DFT results

1. L21 TaFe₂Al, substitutional manganese impurity at the iron site (MnFe), 1 in 16: PBEsol substitutional energy 0.49 eV
2. In₂GaSb₃ (I4̄m2), (100)-oriented surface, 4.6 Å film: PBE ionization potential (IP) 4.78 eV
3. ilmenite NiTiO₃: r²SCAN0 magnetization M 0.40 μ_B/atom [measured: saturation moment per atom 0.446 μB (in a saturating field, 1.5 K, pulsed-field magnetisation)]
4. TiMoS₂Te₂ (P3m1), substitutional tin impurity at the titanium site (SnTi), 1 in 4: r2SCAN mean density of states in a window of roughly ±0.4 eV centred on EF 0.348 states/eV per atom
5. ScGaAl₂O₆ (R3): PBEsol calculated width of the largest electronic gap close to EF 4.424 eV, calculated energy separation between the highest filled and lowest empty states 4.424 eV
6. Na₂HF (P4/mmm), (110)-oriented surface, 9.4 Å film: PBEsol separation of the film's two opposite outermost atomic planes 7.228 Å, shortest nearest-neighbor distance 2.320 Å
7. GeAlAsSe (P4/mmm): rVV10 (remark: doubtful: it includes the strain energy of another functional's geometry) E_form -0.18 eV atom⁻¹
8. PtPdGeSi (Pmc2₁), (010)-oriented surface, 6.1 Å film: revPBE mean density of states in a window of roughly ±0.2 eV centred on EF 0.435 states/eV per atom